DFT-r2SCAN gives NaTcO4 (Cmcm) an area-averaged γ of the equilibrium crystal shape (ECS) of 0.21 J m⁻², a proportion of the equilibrium particle surface occupied by the dominant facet type of 57 %, an ECS flatness of 1.5, an elongation of the equilibrium crystal habit of 1.12, a particle sphericity from the Wulff construction of 0.89 and an E_f of a 5 nm nanoparticle of -1.738 eV atom⁻¹. DFT-r2SCAN predicts that a (111)-oriented surface of monoclinic Sr2La4Al6O16(O2) (Pm, no. 6) (remark: perhaps lowered by a distortion) has a surface energy of 1.47 J m⁻². r2SCAN+rVV10 gives monoclinic PdAlF7 (P2_1/c, no. 14) an E_f of -2.47 eV atom⁻¹. DFT-r2SCAN gives a monoclinic TaI3Br(20-1) slab (C2/m, no. 12) an IP of 5.61 eV. DFT-r2SCAN gives monoclinic In7Ga5O18 (Cm, no. 8) a crystal density of 6.32 g cm⁻³, an energy relative to competing phases of 25 meV/atom and an atomisation energy per atom of 4.66 eV atom⁻¹. DFT-r2SCAN predicts that tetragonal SiS2 (I-42d) has a cell volume per atom of 22.4 Å³/atom. In the lab, it shows a volume of 21.34 Å³/atom (diffraction). DFT-PBEsol gives trigonal Y2Ni (P3m1, no. 156) a cell volume per atom of 23.4 Å³/atom. r2SCANh gives triclinic Cu16In8Al8SnS31 (P1, no. 1) a cell volume per atom of 20.0 Å³/atom. DFT-r2SCAN gives a monoclinic Ca2Bi2O7(001) slab (C2/c, no. 15) (remark: may be polar) a surface energy of 1.07 J m⁻². DFT-r2SCAN gives cubic Ca6Ni16Ge7 (Fm-3m, no. 225) (remark: the magnetic order is undecided) a maximum local magnetic moment of 0.29 μB, a magnetization of 0.06 T, an absolute DOS spin polarization at E_F of 13 % and an energy advantage of parallel spin alignment over the best alternative arrangement of 3 meV per magnetic atom. r2SCAN+U predicts that delafossite CuCoO2 (R-3m) (no spin) has an E_f of -1.06 eV atom⁻¹. DFT-r2SCAN predicts that Mg3HgS4 (P-43m) has a crystal density of 3.56 g cm⁻³, an energy relative to competing phases of 34 meV/atom and an atomisation energy per atom of 3.46 eV atom⁻¹. DFT-r2SCAN gives an orthorhombic PdPtIn2(131) slab (Cmcm, no. 63) a surface energy of 0.83 J m⁻². r2SCAN+rVV10 gives CsSc8Si2Te8 (P2/m) a cell volume per atom of 29.3 Å³/atom. r2SCAN+rVV10 predicts that orthorhombic TlIn7P8 (Fmm2, no. 42) has an E_f of -0.28 eV atom⁻¹. r2SCAN+rVV10 predicts that monoclinic K2Ti3Te4 (C2/m, no. 12) has a crystal density of 4.35 g cm⁻³, an energy relative to competing phases of 196 meV/atom, an atomisation energy per atom of 3.74 eV atom⁻¹ and a density of states at the Fermi level of 0.52 per eV per atom.